Compound  Symmetry  Case  Functional  Result  experimental value
C1 Fe2 Si2 Y2  C2/m, No. 12  at 4.5 GPa  DFT-LDA  theoretical E_gap 0.00 eV  C1 Fe2 Si2 Y2 (C2/m) at ambient pressure: band gap 0 eV (a metal, no gap)
YNi2P2  P-3m1  on the lattice of ScNi2P2  GGA-PBEsol  ρ × λ parallel to the c axis 9.997 10⁻¹⁶ Ω m²  -